When tetragonal NbMo₂O₆ (space group No. 136) is calculated with r2SCAN meta-GGA, the volume is 11 Å³/atom.
When LaCrC2 (space group Amm2) (spins 120° spiral) is calculated with DFT (PBEsol), the volume is 14 Å³/atom.
We ran PET-OMat-S (machine-learned potential) on Lu2Ir5B4 (space group Fmmm) and found that its volume is 14 Å³/atom.
When B2 CoGa (+1.2% uniaxial strain parallel to [001]) is calculated with PET-OMAD-S (machine-learned potential), the volume is 11 Å³/atom. Experimentally, unstrained CoGa (Pm-3m) has a volume of 11.98 Å³/atom (diffraction).